Calculated properties

compound; space group; theory; remark; highest Γ-point phonon frequency [cm^-1]; measured
LiNbO3-type ZnSnO3; R3c; DFT-HSE06; without LO-TO splitting; 716; -
Mg2MnF6; P-31m; r²SCAN+U; without LO-TO splitting; 474; -
CuPt-ordered Ga0.5Al0.5As; R3m, rhombohedral; HSEsol; without LO-TO splitting; 372; -
Cd3O(OH)4; P-3m1, trigonal; r²SCAN+D4; without LO-TO splitting; 3813; -
thallium borohydride (TlBH4); P4_2/nmc, tetragonal; r²SCAN0; without LO-TO splitting; 2349; -
chalcopyrite copper gallium telluride; -; HSE06+D3; without LO-TO splitting; 224; -
Zn2Sn2AsP3; C2; DFT-r2SCAN; without LO-TO splitting; 344; -
stannite-type CZGS; -; DFT-HSE06; without LO-TO splitting; 388; -
ZnTe; F-43m; r²SCANh; without LO-TO splitting; 177; highest zone-centre phonon = 177 cm⁻¹ (zinc blende, single crystal, 300 K, off-resonance Raman)
Ho3ScO6; R-3; DFT-HSE06; without LO-TO splitting; 649; -
ordered Ga0.5Al0.5Sb; P-4m2, tetragonal; r²SCAN+rVV10; without LO-TO splitting; 333; -
Bi2Te2O5(TeO3)2; P21/c; DFT-HSE06; without LO-TO splitting; 800; -
Pb2MgWO6; Fm-3m; DFT-r2SCAN; without LO-TO splitting; 849; -
strontium thorium nitride (SrThN2); R-3m, rhombohedral; DFT-r2SCAN; without LO-TO splitting; 500; -
Rb2Sb4S7; P2_1/c, monoclinic; HSEsol; without LO-TO splitting; 360; -
calcium titanium tungsten oxide (Ca2TiWO6); P2_1/c, monoclinic; r²SCAN+U+rVV10; without LO-TO splitting; 763; -
Al4B6O15; R3, rhombohedral; DFT-r2SCAN; without LO-TO splitting; 1420; -
β-lead tellurite; -; r²SCANh; without LO-TO splitting; 767; -
lanthanum yttrium oxide (La3YO6); Ia-3, cubic; DFT-HSE06; without LO-TO splitting; 537; -
copper tantalum selenide (Cu3TaSe4); I-42m, tetragonal; r²SCAN+rVV10; without LO-TO splitting; 265; -
orthorhombic barium orthosilicate; -; DFT-r2SCAN; without LO-TO splitting; 933; highest zone-centre phonon = 910 cm⁻¹ (powder, Raman)
ordered Mg0.5Zn0.5O; P3m1, trigonal; DFT-HSE06; without LO-TO splitting; 548; -
scandium gallium oxide (Sc3Ga5O12); Ia-3d, cubic; HSE06+D3; without LO-TO splitting; 822; -
LiBeBO3; P-1, triclinic; PBE0; without LO-TO splitting; 1355; -